First-principles data

crystal; symmetry; case; method; remark; result; experiment
rutile-type ZrO2; P42/mnm; Hf substituting for Zr, 1 in 8; GGA-PBE; -; "theoretical widest gap near the Fermi level 3.518 eV; theoretical gap between filled and empty levels 3.518 eV"; undoped ZrO2 (P21/c): band gap = 5.5 eV
Pb3C2Ge; P3m1; (11-20) surface, 6.0 Å film; PBE+D3; -; electron affinity 3.37 eV; -
GePt4Si3; Pm; In-for-Si substitution (InSi) (site 3 of 3), 16.7% In-doped; GGA-PBEsol; -; density of states within about 0.4 eV of the Fermi level 0.253 states/eV per atom; -
Hf2Co3GeSi3; Amm2; -; GGA-PBE; -; density of states within about 0.4 eV of the Fermi level 0.638 states/eV per atom; -
Ga10PN5As4; Pm; -; PET-OMat-S (machine-learned potential); -; "highest zone-centre vibration of the computed cell 580.8 cm⁻¹; energy of mixing from Ga5P3As2 and Ga5N3As2 in the R3m structure 44.49 meV/atom"; -
GeSeSn2Te2 (11-20) surface; P3m1; 6.5-Å-thick slab; GGA-PBE; -; "mean distance to the nearest neighbour 2.740 Å; distance between the film's outermost nuclei 4.401 Å; shortest distance between two atoms 2.566 Å"; -
gallium aluminum oxide (GaAlO3); R3c; neutral missing Ga atom (VGa), 40-atom host supercell; GGA-PBEsol; -; "theoretical widest gap near the Fermi level 3.692 eV; theoretical gap between filled and empty levels 0.000 eV"; GaAlO3 (alloy, R-3c): band gap = 6.45 eV (film, XPS energy-loss onset)
lanthanum manganese silicide (LaMnSi2); Cmcm; neutral missing Si atom (VSi) (3-fold site), 32-atom host supercell; GGA-PBEsol; -; "density of states within about 0.4 eV of the Fermi level 0.584 states/eV per atom; spin polarisation near the Fermi level -22.06 %; net spin moment of the cell 14.53 μB; largest spin moment on one atom 1.791 μB"; -
In3Ga2Al3N8; Pm; C substituting for N (site 5 of 8), 6.25% C; HSE; -; "theoretical gap between filled and empty levels 1.039 eV; net spin moment of the cell 1 μB; largest spin moment on one atom 0.334 μB"; -
molybdenum niobium nitride (MoNbN2); P-6m2; neutral missing Nb atom (VNb), 36-atom simulation cell, with respect to the elemental phases; PET-OMat-S (machine-learned potential); -; formation energy -0.34 eV; -
hafnium zirconium sulfide (HfZrS4); C2/m; free-standing 2D crystal, 2L; r2SCAN+D3(BJ); -; "mean distance to the nearest neighbour 2.543 Å; height between the outermost atoms 8.771 Å; mean spacing of the layers 5.875 Å"; -
Pd2PtS5Se; -; free-standing 2D crystal; GGA-PBE; doubtful: it includes the strain energy of another functional's geometry; energy of mixing from Pt3SeS5 and Pd3SeS5 as such sheets -0.206 meV/atom; -